lithium calcium germanate (Li2CaGeO4) (I-42m) by PBEsol → length of lattice vector a 5.126 Å, unit cell dimension c 6.562 Å, D_calc 3.671 g/cm^3, average distance from each atom to its closest neighbor 1.892 Å, shortest O nearest-neighbour distance 1.772 Å, maximum first-shell bond length around oxygen 1.957 Å [lab value: a = 5.141, c = 6.595 Å]
ordered Zr0.5Ti0.5I4 (C2) by PBE+D3(BJ) → length of lattice vector a 13.30 Å, unit-cell parameter b 8.156 Å, unit cell dimension c 6.939 Å, D_calc 5.092 g/cm^3, average distance from each atom to its closest neighbor 2.717 Å, conventional unit cell angle β 90.38 °
NbMo3Te8 (Pm) by PBE+D3(BJ) → length of lattice vector a 6.404 Å, unit-cell parameter b 3.489 Å, unit cell dimension c 13.13 Å, D_calc 7.953 g/cm^3, average distance from each atom to its closest neighbor 2.741 Å, conventional unit cell angle β 94.25 °
ordered Hf0.6Zr0.4S2, sheet, uniaxial strain εxx = +1%, x ∥ shortest lattice vector by r2SCAN → length of lattice vector a 3.696 Å, unit-cell parameter b 31.63 Å, average distance from each atom to its closest neighbor 2.547 Å, thickness between the outermost atoms 2.879 Å, shortest Hf nearest-neighbour distance 2.536 Å, maximum first-shell bond length around hafnium 2.552 Å
wurtzite MgS (P63mc), -0.8% biaxial strain in the (0001) plane by PBEsol → length of lattice vector a 3.994 Å, unit cell dimension c 6.475 Å, D_calc 2.093 g/cm^3, average distance from each atom to its closest neighbor 2.437 Å, shortest S nearest-neighbour distance 2.437 Å, maximum first-shell bond length around sulfur 2.449 Å [lab value: unstrained MgS (cubic, Fm-3m): density = 2.68 g/cm³ (theoretical density)]
Pb2HfZrO6 (P4/mmm), at 3 GPa by PBEsol → length of lattice vector a 4.102 Å, unit cell dimension c 8.207 Å, D_calc 9.381 g/cm^3, average distance from each atom to its closest neighbor 2.216 Å, shortest Pb nearest-neighbour distance 2.894 Å, maximum first-shell bond length around lead 2.908 Å
Sc2In2AlN5 (R3m) by PBEsol → length of lattice vector a 3.163 Å, unit cell dimension c 38.68 Å, D_calc 6.192 g/cm^3, average distance from each atom to its closest neighbor 2.214 Å
WC-type molybdenum monocarbide by PBE → length of lattice vector a 2.918 Å, unit cell dimension c 2.826 Å, D_calc 8.603 g/cm^3, average distance from each atom to its closest neighbor 2.199 Å, shortest Mo nearest-neighbour distance 2.199 Å, maximum first-shell bond length around molybdenum 2.199 Å [lab value: a = 2.896 Å (γ, hexagonal), density = 8.7 g/cm³ (γ, hexagonal)]
TiNb3Co8 (P-4m2), biaxially strained by -1% in the (001) plane by PBE → length of lattice vector a 4.695 Å, unit cell dimension c 6.773 Å, D_calc 8.875 g/cm^3, average distance from each atom to its closest neighbor 2.478 Å, shortest Ti nearest-neighbour distance 2.754 Å, maximum first-shell bond length around titanium 2.879 Å
Fe2RuPd2Ni3 (Pmm2), biaxially strained by -0.75% in the (010) plane by PBE → length of lattice vector a 3.700 Å, unit-cell parameter b 3.837 Å, unit cell dimension c 7.149 Å, D_calc 9.844 g/cm^3, average distance from each atom to its closest neighbor 2.514 Å, shortest Ni nearest-neighbour distance 2.458 Å
Na5CoSO2 (P4/mmm), -0.5% biaxial strain in the (001) plane by PBE → length of lattice vector a 4.606 Å, unit cell dimension c 8.047 Å, D_calc 2.314 g/cm^3, average distance from each atom to its closest neighbor 2.206 Å, shortest Na nearest-neighbour distance 2.274 Å, maximum first-shell bond length around sodium 2.318 Å [lab value: unstrained Na5CoSO2 (P4/mmm): a = 4.598, c = 8.056 Å (diffraction)]
CdZnSeTe (Pm) by PBE → length of lattice vector a 7.131 Å, unit-cell parameter b 4.359 Å, unit cell dimension c 7.607 Å, D_calc 5.399 g/cm^3, average distance from each atom to its closest neighbor 2.597 Å, conventional unit cell angle β 90.49 °
BaLa2Ni2O7 (I4/mmm) by PBE+U → length of lattice vector a 3.934 Å, unit cell dimension c 20.50 Å
ScIn2AlO6 (Cm) by LDA → length of lattice vector a 11.47 Å, unit-cell parameter b 3.107 Å, unit cell dimension c 6.612 Å, D_calc 5.789 g/cm^3, average distance from each atom to its closest neighbor 1.962 Å, conventional unit cell angle β 104.6 °
ordered Zr0.5Ti0.5H (Pm) by PBE → length of lattice vector a 5.722 Å, unit-cell parameter b 3.124 Å, unit cell dimension c 7.819 Å, D_calc 5.049 g/cm^3, average distance from each atom to its closest neighbor 1.924 Å, conventional unit cell angle β 95.14 °
In3As2Sb (P3m1) by PBEsol → length of lattice vector a 4.411 Å, unit cell dimension c 10.81 Å, D_calc 5.617 g/cm^3, average distance from each atom to its closest neighbor 2.664 Å, shortest Sb nearest-neighbour distance 2.763 Å, maximum first-shell bond length around antimony 2.820 Å
ordered Ge0.25Si0.75 (P-6m2), biaxially strained by +1.5% in the (11-20) plane by PBEsol → length of lattice vector a 3.909 Å, unit cell dimension c 12.98 Å, D_calc 3.068 g/cm^3, average distance from each atom to its closest neighbor 2.384 Å, shortest Si nearest-neighbour distance 2.376 Å, maximum first-shell bond length around silicon 2.447 Å
cubic lead(II) zirconate by PBEsol → length of lattice vector a 4.143 Å, D_calc 8.089 g/cm^3, average distance from each atom to its closest neighbor 2.243 Å [lab value: a = 4.16 Å (cubic perovskite, paraelectric, 523 K), density = 7.9826 g/cm³ (cubic perovskite, 520 K, X-ray density from lattice constant)]
CrCoSi (Pnma) by PBE → length of lattice vector a 5.792 Å, unit-cell parameter b 3.656 Å, unit cell dimension c 6.745 Å [lab value: a = 5.772, b = 3.664, c = 6.775 Å (powder, Guinier X-ray diffraction, on the paper's own axes)]
W4Se7Te (P3m1), +2% biaxial strain in the (0001) plane by PBE+D3(BJ) → length of lattice vector a 3.373 Å, unit cell dimension c 25.63 Å, D_calc 9.311 g/cm^3, average distance from each atom to its closest neighbor 2.566 Å, shortest Te nearest-neighbour distance 2.714 Å, maximum first-shell bond length around tellurium 2.714 Å
InAlPAs (Pm), uniaxially strained by +3% along [010] by r2SCAN → length of lattice vector a 7.010 Å, unit-cell parameter b 4.208 Å, unit cell dimension c 9.972 Å, D_calc 4.195 g/cm^3, average distance from each atom to its closest neighbor 2.461 Å, shortest P nearest-neighbour distance 2.373 Å
ordered Sn0.6Si0.4 (Cm), biaxially strained by -1% in the (001) plane by r2SCAN → length of lattice vector a 14.12 Å, unit-cell parameter b 4.283 Å, unit cell dimension c 10.58 Å, D_calc 4.866 g/cm^3, average distance from each atom to its closest neighbor 2.522 Å, shortest Sn nearest-neighbour distance 2.561 Å
RuCo4Ni2 (Cm), biaxially strained by +1.6% in the (010) plane by PBEsol → length of lattice vector a 10.99 Å, unit-cell parameter b 2.458 Å, unit cell dimension c 6.187 Å, D_calc 9.729 g/cm^3, average distance from each atom to its closest neighbor 2.449 Å, shortest Ru nearest-neighbour distance 2.458 Å
CuSn4 (Ccce), biaxially strained by -2% in the (001) plane by PBE → length of lattice vector a 6.322 Å, unit-cell parameter b 11.66 Å, unit cell dimension c 6.511 Å, D_calc 7.450 g/cm^3, average distance from each atom to its closest neighbor 2.793 Å, shortest Sn nearest-neighbour distance 2.793 Å
MoNiSi4 (R-3m), at a pressure of 2 GPa by PBEsol → length of lattice vector a 3.681 Å, unit cell dimension c 21.65 Å, D_calc 5.235 g/cm^3, average distance from each atom to its closest neighbor 2.331 Å, average Mo-site bond length (8 nearest neighbors) 2.549 Å
Hf3Si3N8 (R-3m) by PBE → length of lattice vector a 6.025 Å, unit cell dimension c 14.67 Å, D_calc 7.905 g/cm^3, average distance from each atom to its closest neighbor 1.902 Å
Er2Mn7P4 (Pmn21) by PBE → length of lattice vector a 3.638 Å, unit-cell parameter b 9.404 Å, unit cell dimension c 10.49 Å
zirconium(IV) carbide (ZrC) (P63/mmc), at a pressure of 5 GPa by r2SCAN → length of lattice vector a 3.343 Å, unit cell dimension c 5.276 Å, D_calc 6.714 g/cm^3, average distance from each atom to its closest neighbor 2.338 Å, shortest Zr nearest-neighbour distance 2.338 Å, maximum first-shell bond length around zirconium 2.338 Å [lab value: ZrC (fcc, Fm-3m) at ambient pressure: density = 6.7 g/cm³]
Ba3HfTi2O9 (Amm2) by PBE → length of lattice vector a 4.087 Å, unit-cell parameter b 17.35 Å, unit cell dimension c 5.797 Å, D_calc 6.708 g/cm^3, average distance from each atom to its closest neighbor 2.140 Å, shortest Hf nearest-neighbour distance 2.047 Å
Si2CGe (P3m1), uniaxially strained by -1.5% along [0001] by PBE → length of lattice vector a 3.484 Å, unit cell dimension c 23.41 Å, D_calc 3.802 g/cm^3, average distance from each atom to its closest neighbor 2.060 Å, shortest Si nearest-neighbour distance 1.889 Å, maximum first-shell bond length around silicon 2.351 Å
lanthanum scandium oxide (LaScO3) (I4/mcm), at a pressure of 7.5 GPa by PBEsol → length of lattice vector a 5.558 Å, unit cell dimension c 8.037 Å, D_calc 6.204 g/cm^3, average distance from each atom to its closest neighbor 2.111 Å, shortest La nearest-neighbour distance 2.439 Å, maximum first-shell bond length around lanthanum 2.439 Å [lab value: LaScO3 (perovskite, Pnma) at ambient pressure: density = 5.786 g/cm³ (from unit-cell volume)]
CaMnCoP2 (I-4m2) by PBEsol → length of lattice vector a 3.806 Å, unit cell dimension c 9.749 Å, D_calc 5.077 g/cm^3, average distance from each atom to its closest neighbor 2.363 Å